half-Heusler VCoSb by r2SCAN+rVV10 -> average volume per atom 16 A^3/atom
Al3C2 (space group P-3m1), no spin by r²SCAN -> average volume per atom 12 A^3/atom
LaHfSbO5 (space group No. 29) by r2SCAN+rVV10 -> average volume per atom 15 A^3/atom
NiIn2O5 (space group P21/c) by r2SCAN+U -> average volume per atom 11 A^3/atom
Ti2As (space group No. 194) by r2SCAN+rVV10 -> average volume per atom 18 A^3/atom
Ca2Y2O5 (space group No. 164) by r²SCAN -> average volume per atom 14 A^3/atom
Fe2Co4AlSi (space group P4/mmm) by r²SCAN -> average volume per atom 11 A^3/atom
Li5CuO3 (space group No. 156) by r²SCAN -> average volume per atom 8 A^3/atom
CoBi3 (space group No. 13) by r2SCAN+rVV10 -> average volume per atom 28 A^3/atom
InTiWN2 (space group Amm2) by r²SCAN -> average volume per atom 14 A^3/atom
Al2MoTe4 (space group No. 166) by r2SCAN+rVV10 -> average volume per atom 30 A^3/atom
Cs8In6Si7O26 (space group No. 1) by r2SCANh -> average volume per atom 17 A^3/atom
LaSc2Ge3 (space group No. 63) by r²SCAN -> average volume per atom 22 A^3/atom
Ta2Ru3 (space group No. 2) by r²SCAN -> average volume per atom 15 A^3/atom
La2ZrO5 (space group Pbam), no spin by r²SCAN -> average volume per atom 14 A^3/atom
LiBiS2 (space group P-3m1) by r2SCAN+rVV10 -> average volume per atom 21 A^3/atom
InAlO (space group No. 11) by r²SCAN -> average volume per atom 16 A^3/atom
beta1-Cu3Al (space group No. 225) by r²SCAN -> average volume per atom 12 A^3/atom
Nb3Ag5 (space group No. 11) by r²SCAN -> average volume per atom 18 A^3/atom
RuAu3P3 (space group No. 2) by r2SCAN+rVV10 -> average volume per atom 16 A^3/atom
Cr5CoGa3 (space group I4mm) by r²SCAN -> average volume per atom 13 A^3/atom
Sr4ScV3O12 (space group No. 229) by r²SCAN -> average volume per atom 12 A^3/atom
Ti3N (space group No. 163) by r²SCAN -> average volume per atom 14 A^3/atom
Mn2SiC (space group No. 166) by r²SCAN -> average volume per atom 10 A^3/atom
VAsO4F (space group No. 19) by r2SCAN+U+rVV10 -> average volume per atom 14 A^3/atom
ScMgAsTe (space group Pnma) by r2SCAN+rVV10 -> average volume per atom 23 A^3/atom
Ag3PtSbTe4 (space group Pc) by r2SCAN+rVV10 -> average volume per atom 25 A^3/atom
Pd3Pb2As (space group No. 36) by r²SCAN -> average volume per atom 20 A^3/atom [observed: volume 19.69 Å³/atom (diffraction)]
Sr3Cr2O7 (space group No. 139) by r2SCAN+U -> average volume per atom 12 A^3/atom
SrSc2O2 (space group No. 123) by r²SCAN -> average volume per atom 22 A^3/atom
Fe3SiC (space group No. 63) by PBEsol -> average volume per atom 10 A^3/atom
Cr2ZnGe (space group Pmmn) by r²SCAN -> average volume per atom 15 A^3/atom